Compound, Space group, System, experiment, Functional, Computed Eg^dir [eV]
RuTe2, -, "(010) film, about 13 Å thick, with S for the outermost Te", -, r2SCAN, 0.681
4H-PbI₂, -, "isolated sheet, 3 layers thick", "PbI2 (P63mc): optical gap = 2.58 eV (nanostructure, 3 layers, 3 nm, 4 K, exciton photoluminescence peak wavelength)", PBE+D3(BJ), 2.332
InAl₂BP₄, P3m1, -, -, PBE0@PBE, 1.607
Cd₂PCl, P3m1, "(11-20) surface, 4.3 Å thick film", -, PBE+D3(BJ), 2.337
rutile TiO2, P42/mnm, -, smallest direct gap = 3.2 eV (rutile), HSE06, 3.342
wurtzite ZnSe, -, -, band gap = 2.8 eV (wurtzite), HSE06@PBE, 2.408
ZrSSe, P-3m1, "isolated sheet, 4 layers thick", -, rev-vdW-DF2, 1.194
MgCdZnO₃, P3m1, -, -, HSE06@PBE, 1.966